DFT results

Task: estimate the PET-OMAD-S (machine-learned potential) result for FeB4 [Pnnm] (at 2.5 GPa).
Answer: average volume per atom 7.0 Å³ per atom
Experiment gives FeB4 (Pnnm) at ambient pressure a volume of 7.28 Å³/atom (diffraction).

Q: What does MACE-MPA-0 (machine-learned potential) give for RuPdNiSi6 [P3m1]?
A: The average volume per atom is 15.0 Å³ per atom.

Task: estimate the PBEsol result for SrHfTa2O8 [Cm] (+0.75% biaxial strain in the (001) plane).
Answer: average volume per atom 13.7 Å³ per atom

Task: estimate the PET-OMat-S (machine-learned potential) result for NbCo6Ge4Si2 [P-6m2].
Answer: average volume per atom 12.7 Å³ per atom

Task: estimate the PBEsol result for tetragonal MnCoNi6 [P4/mmm].
Answer: average volume per atom 10.6 Å³ per atom

Q: What does EAM (force field) give for trigonal Fe2Ni3 [P-3m1] (under biaxial strain of -1.5% in the (0001) plane)?
A: The average volume per atom is 10.7 Å³ per atom.

Task: estimate the PBE+D4 result for trigonal AuCu2I3 [P3m1] (+1.2% strain applied along the [11-20] axis).
Answer: average volume per atom 29.2 Å³ per atom

Task: estimate the PBEsol result for cubic K2LuAgI6 [Fm-3m].
Answer: average volume per atom 40.3 Å³ per atom